DFT results

With PET-OMAD-S+D3(BJ) (machine-learned potential), we obtain for a sheet of AsSbSeTe2 (R3m) (1 layer) a formation energy of 0.01 eV per atom. Calculations on TiNbGe2Si2 (C2, #5) with PET-OMat-S (machine-learned potential) yield a formation energy of -0.45 eV per atom. With r²SCAN+rVV10, we obtain for Sc2Ge2S5 (P-3m1, #164) a formation energy of -1.30 eV per atom. With PW91, we obtain for Zr2GeSiO8 (I-4) (remark: doubtful: it includes the strain energy of another functional's geometry) a formation energy of -2.91 eV per atom. Calculations on ScBiO2Se (Cmcm, #63) with DFT (LDA) (remark: doubtful: it includes the strain energy of another functional's geometry) yield a formation energy of -2.11 eV per atom. Calculations on AlB2-type lutetium diboride with DFT-PBEsol yield a formation energy of -0.75 eV per atom. Calculations on IrNiCuAl3 (P4mm, #99) with MACE-MPA-0 (machine-learned potential) yield a formation energy of -0.60 eV per atom. Calculations on Cd5ZnSe3Te3 (Cm, #8) with DFT-r2SCAN yield a formation energy of -0.64 eV per atom. With r²SCAN+rVV10, we obtain for TaW2ZrSeS7 (Pm, #6) (remark: doubtful: it includes the strain energy of another functional's geometry) a formation energy of -1.09 eV per atom. With DFT (LDA), we obtain for a 2D sheet of NbWReS6 (Cm, #8) (1 layer) (remark: doubtful: it includes the strain energy of another functional's geometry) a formation energy of -0.99 eV per atom. Calculations on corundum-type indium oxide (R-3c, #167) with r²SCAN+D3(BJ) (remark: doubtful: it includes the strain energy of another functional's geometry) yield a formation energy of -1.85 eV per atom. Experimentally, it has a formation enthalpy of -925.92 kJ/mol (α, 298 K). With rVV10, we obtain for Na2TaNbO6 (R-3, #148) (remark: doubtful: it includes the strain energy of another functional's geometry) a formation energy of -2.80 eV per atom. Calculations on willemite-II silicon nitride with PBE+D3(BJ) (remark: doubtful: it includes the strain energy of another functional's geometry) yield a formation energy of -1.12 eV per atom. In experiments on Si3N4 (β, P63), the formation enthalpy is -1.261 eV/atom. Calculations on LiGaS2 (lithium thiogallate) (Pna21, #33) with DFT (LDA) (remark: doubtful: it includes the strain energy of another functional's geometry) yield a formation energy of -1.12 eV per atom. Calculations on LiMg2Sn (Cm, #8) with DFT (LDA) yield a formation energy of -0.17 eV per atom. With rev-vdW-DF2, we obtain for B1 indium nitride (remark: doubtful: it includes the strain energy of another functional's geometry) a formation energy of 0.17 eV per atom. Experiment gives InN (P63mc) a formation enthalpy of -4.8 kcal/mol, or -0.104 eV/atom (298 K). Calculations on Sr3MgNb2O9 (strontium magnesium niobate) (P-3m1, #164) with DFT-PBE yield a formation energy of -2.92 eV per atom. With DFT-PBEsol, we obtain for ZrP2 (zirconium diphosphide) (Pnma, #62) a formation energy of -1.11 eV per atom. With DFT-PBEsol, we obtain for Ta3N5 (tantalum(V) nitride) (Cmcm, #63) a formation energy of -1.17 eV per atom. Experimentally, Ta3N5 (Cmcm) has a formation enthalpy of -849.8 kJ/mol (powder, high-temperature oxide melt drop solution calorimetry). With PBE+D3(BJ), we obtain for TiMoS4 (Pm) a formation energy of -1.09 eV per atom. With DFT-PBEsol, we obtain for a 2D sheet of ordered CrI2.5Br0.5 a formation energy of -0.66 eV per atom. With DFT (LDA), we obtain for ScInSi2O7 (C2, #5) a formation energy of -3.06 eV per atom. With DFT (LDA), we obtain for NbMoN2 (Pmm2, #25) a formation energy of -1.18 eV per atom. With PBE+D3(BJ), we obtain for ordered GaTe0.5Se0.5 (P-3m1, #164) a formation energy of -0.41 eV per atom.